Calculated properties

crystal & space group & system & theory & remark & result & lab value \\
\hline
ferrite (Fe) & - & (110) slab, slab thickness = 12.0 Å & PBE & - & ⟨d$_{NN}$⟩ 2.441 Å; film thickness (nucleus to nucleus) 9.980 Å; closest atom–atom distance 2.436 Å & - \\
Mg$_{4}$P$_{2}$Se & No. 123 & Bi at the Mg position (next to 2 P and 2 Se), on 1 of 16 sublattice sites & PBEsol & doubtful: it includes the strain energy of another functional's geometry & substitutional energy 0.74 eV & - \\
IrPdSi$_{2}$(100) surface & No. 31 & slab thickness = 8.7 Å & PBEsol & - & electronic DOS in a window of about ±0.2 eV centered on the Fermi energy 0.413 states/eV per atom & - \\
V2SiN2S2 & P-6m2 & O substituting for N (3-fold site), under -2.4% of biaxial strain in the (0001) plane (on the ordered crystal's own axes), 1 in 8 & r2SCAN & doubtful: it includes the strain energy of another functional's geometry & substitutional energy 0.51 eV & - \\
In6Te3Se2S & Cm & - & SevenNet-l3i5+D3(BJ) (machine-learned potential) & - & compression modulus 21 GPa & - \\
wurtzite InN & P63mc & (10-10) surface, 6.1 Å film & r2SCAN & - & specific surface energy 1.35 J/m² & - \\
AsGa$_{3}$InP$_{3}$ & No. 1 & - & HSE06@PBE & - & theoretical band-gap energy 1.74 eV & - \\
O$_{4}$SiSn & No. 150 & - & MACE-MPA-0 (machine-learned potential) & - & cell volume per atom 19.9 Å3/atom & - \\
AlBaNbO$_{6}$Sr & No. 139 & - & r2SCAN & - & cell volume per atom 12.5 Å3/atom & - \\
alpha-cristobalite SiO2 & P41212 & (001) surface, 7.1 Å film & PBEsol & - & theoretical smallest direct gap 4.021 eV & bulk SiO2 (P42/mnm): optical gap = 8.75 eV (single crystal, 290 K, optical absorption threshold) \\
RuNiGeSi & P21 & - & PBEsol & - & Voigt–Reuss–Hill shear modulus 90.23 GPa; aggregate Young's modulus Y (VRH) 235.9 GPa; ν (Hill average) 0.307 & - \\
PtOS & P3m1 & - & rVV10 & - & elastic constant C$_{44}$ 31.20 GPa & - \\
CSWZr & No. 187 & neutral interstitial O atom, supercell of 32 atoms & PBEsol & - & electronic DOS in a window of about ±0.4 eV centered on the Fermi energy 0.378 states/eV per atom & - \\
Pb2SnS2Te & P3m1 & F substituting for S (next to 6 Pb), 1 in 8 & RPBE & doubtful: it includes the strain energy of another functional's geometry & substitutional energy -1.64 eV & - \\
Al4PAs3 & Amm2 & neutral Al vacancy (next to 3 As and 1 P), 64-atom cell, from the pure elements & PBEsol & - & E$_{form}$ 4.36 eV & - \\
Br$_{4}$Cl$_{2}$Mg$_{3}$ & - & nanosheet & PBEsol & doubtful: the cell and its end members may not have kept one structure & alloy formation energy referenced to the corresponding MgCl$_{2}$ and MgBr$_{2}$ sheets 2.524 meV per atom & - \\
N$_{3}$Sc$_{2}$V(10$\bar{1}$0) surface & No. 164 & slab thickness = 7.9 Å & LDA & - & electronic DOS in a window of about ±0.2 eV centered on the Fermi energy 0.442 states/eV per atom & - \\
AlGaInO$_{6}$Sc & No. 146 & - & r2SCAN & doubtful: it includes the strain energy of another functional's geometry & E$_{mix}$ (ref. In$_{2}$GaAlO$_{6}$ and Sc$_{2}$GaAlO$_{6}$, both R3) 1.136 meV per atom & - \\
S$_{3}$Sb$_{2}$ & No. 12 & nanosheet, 3-layer stack & PBEsol+D3(BJ) & - & electron affinity χ 4.99 eV & - \\
GeS$_{2}$Se$_{2}$Sn & No. 8 & - & PBE+D3(BJ) & - & cell volume per atom 22.5 Å3/atom & - \\
wurtzite AlAs & - & Si at the As position, on 1 of 24 sublattice sites & PET-MAD-S 1.6 (machine-learned potential) & - & substitutional energy 2.16 eV & - \\
Al$_{4}$CoNiRh$_{2}$ & No. 123 & neutral Al on the Co site, supercell of 32 atoms & r2SCAN & - & electronic DOS in a window of about ±0.4 eV centered on the Fermi energy 0.382 states/eV per atom; electron spin polarization in an energy window around E$_{F}$ 12.78 %; max. atomic spin moment m$_{s}$ 0.996 μ_B & - \\
GeSi2N4 & P21/m & (010) surface, 4.4 Å film & PBE+D3(BJ) & doubtful: it includes the strain energy of another functional's geometry & specific surface energy 2.87 J/m² & - \\
bcc Na & - & - & PET-OMat-S (machine-learned potential) & - & compression modulus 8 GPa & bulk modulus = 6.3 GPa (293 K) \\